Computed values

| compound | space group | system | theory | remark | result | experiment |
|---|---|---|---|---|---|---|
| trigonal cadmium zinc fluoride Cd2ZnF6 | P-3m1 | - | PBEsol | - | C33 148.7 GPa; C44 49.90 GPa; ν (Hill average) 0.406; polycrystalline longitudinal sound velocity 4.823 km/s; isotropic aggregate V_S 1.921 km/s; elastic-constant Debye temperature T_D 281.6 K | - |
| In2AlAs2Sb | Imm2 | -1% uniaxial strain along [001] | PBEsol+D3(BJ) | - | computed band gap 0.2 eV | - |
| rhombohedral vanadium tantalum carbide VTaC2 | R-3m | +0.75% axial strain in the [0001] direction | PBE | - | electronic DOS in a window of about ±0.2 eV centered on the Fermi energy 0.414 states/eV per atom; mean Fermi velocity ⟨v_F⟩ 4.823 10⁵ m/s; energy relative to the unstrained structure 0.833 meV atom⁻¹; uniaxial stress (tension positive) 3.591 GPa | - |
| 2H-CuAlO2 | P63/mmc | - | PBE | - | cell volume per atom 10 Å³ per atom | volume 9.99 Å³/atom (diffraction) |
| Ge2SSe | - | sheet, +1% uniaxial strain along a shortest lattice vector | HSE06 | - | IP 4.6 eV | - |
| NdTaO4 | P2/c | - | PBEsol | - | largest single-site spin moment (m_max) 2.811 Bohr magnetons | - |
| rhombohedral intermetallic Li2Ca4AgCd | R-3m | - | PBEsol | - | computed band gap 0.0 eV | - |
| A15 V3Ge | Pm-3n | -4.5% biaxial strain in the (001) plane | r2SCAN | - | electronic DOS in a window of about ±0.2 eV centered on the Fermi energy 0.935 states/eV per atom; energy relative to the unstrained structure 59.15 meV atom⁻¹; average in-plane stress (σ_xx + σ_yy)/2 (tensile > 0) -18.10 GPa | - |
| trigonal aluminum yttrium oxide AlYO3 | P3m1 | -1% biaxial strain parallel to (0001) | PBE | - | computed direct band gap 3.034 eV | - |
| monoclinic OsSbS | P2_1/c | +1.5% axial strain in the [100] direction | PBEsol | - | largest Os–ligand distance in the first coordination shell 2.812 Å; mean strain normal to the load axis -0.335 % | - |
| trigonal Sn3S2Se | P-3m1 | - | PBEsol | - | bulk modulus K 59 GPa | - |
| wurtzite ZnSe | P63mc | - | PBEsol | - | C33 123.3 GPa; C44 23.32 GPa | - |
| orthorhombic platinum germanide Pt2Ge3 | Pnma | - | PBEsol | - | electronic DOS in a window of about ±0.4 eV centered on the Fermi energy 0.263 states/eV per atom | - |
| Al4AsP3 | P-43m | - | r2SCAN | doubtful: it includes the strain energy of another functional's geometry | formation enthalpy -0.7 eV per atom | - |
| monoclinic Al6AsSb5 | Cm | - | r2SCAN | - | formation enthalpy -0.3 eV per atom | - |
| orthorhombic lanthanum scandium aluminum oxide LaScAl2O6 | Imm2 | - | PET-OMat-S+D3(BJ) (machine-learned potential) | - | cell volume per atom 10 Å³ per atom | - |
| orthorhombic barium lead titanium oxide BaPbTi2O6 | Pmm2 | -1.5% biaxial strain parallel to (100) | MACE-MPA-0 (machine-learned potential) | - | cell volume per atom 14 Å³ per atom | - |
| trigonal ordered In0.5Ga0.5N | P3m1 | P3m1 site ordering, fraction of unlike pairs = 50% | PET-OMat-S (machine-learned potential) | - | energy difference ΔE with respect to the P3m1 arrangement having 25% dissimilar-atom pairs -0.418 meV atom⁻¹ | - |
| tetragonal Cs2SnICl5 | I4mm | +3% biaxial strain parallel to (100) | PET-MAD-S 1.6 (machine-learned potential) | - | cell volume per atom 36 Å³ per atom | - |
| KLaZr2O6 | P4/mmm | - | LDA | doubtful: it includes the strain energy of another functional's geometry | formation enthalpy -3.6 eV per atom | - |
| orthorhombic TaNbCN | Pmm2 | +2% axial strain in the [010] direction | r2SCAN | - | cell volume per atom 11 Å³ per atom | - |
| tetragonal tantalum niobium oxide TaNbO5 | I4mm | under 2 GPa | PBEsol | - | conduction-band effective mass 0.38 m₀ | - |
| Ruddlesden-Popper Ba2PbO4 | I4/mmm | under 5 GPa | PBE | - | a 4.305 Å; cell length c 13.26 Å; density 7.376 g/cc; mean nearest-neighbor separation 2.268 Å; shortest bond length from O to its first coordination sphere 2.152 Å; largest O–ligand distance in the first coordination shell 2.172 Å | Ba2PbO4 (I4/mmm) at ambient pressure: a = 4.305, c = 13.273 Å; Ba2PbO4 (tetragonal, I4/mmm) at ambient pressure: density 7.34 g/cm³ |
| monoclinic ordered Ga0.625Al0.375N | Cm | -0.75% axial strain in the [001] direction | GLLB-SC | - | directionally averaged hole effective mass (harmonic mean) 0.586 m₀ | - |
| 4H-ZnS | - | - | r2SCAN | - | formation enthalpy -1.0 eV per atom | ZnS (sphalerite, F-43m): formation enthalpy -202.92 kJ/mol (298.15 K) |
| VMnZn6 | P4/mmm | - | LDA | - | electronic DOS in a window of about ±0.2 eV centered on the Fermi energy 0.414 states/eV per atom; spin polarization around the Fermi energy 3.68 %; largest single-site spin moment (m_max) 2.056 Bohr magnetons | - |
| trigonal Ge2As2Te5 | P-3m1 | -2% biaxial strain parallel to (0001) | LDA | - | computed direct band gap 0.419 eV | - |
| ordered W0.5Mo0.5S2 | - | two-dimensional structure | HSE06 | - | electron affinity 3.8 eV | - |
| monoclinic titanium tantalum tungsten silicide TiTaWSi6 | P2 | +3% axial strain in the [001] direction | SCAN | - | computed band gap 0.0 eV | - |
| rhombohedral ordered Sn0.2Ge0.4Si0.4 | R3m | - | PET-OMat-S (machine-learned potential) | - | C44 36.49 GPa; ν (Hill average) 0.225; empirically predicted hardness H_V 6.076 GPa; polycrystalline longitudinal sound velocity 5.134 km/s; isotropic aggregate V_S 3.059 km/s; elastic-constant Debye temperature T_D 346.1 K | - |
| Zr2TiNiSi4 | Pm | - | PBEsol | - | cell volume per atom 16 Å³ per atom | - |
| GaSc6InN8 | C2/m | - | SevenNet-0 (machine-learned potential) | - | cell volume per atom 11 Å³ per atom | - |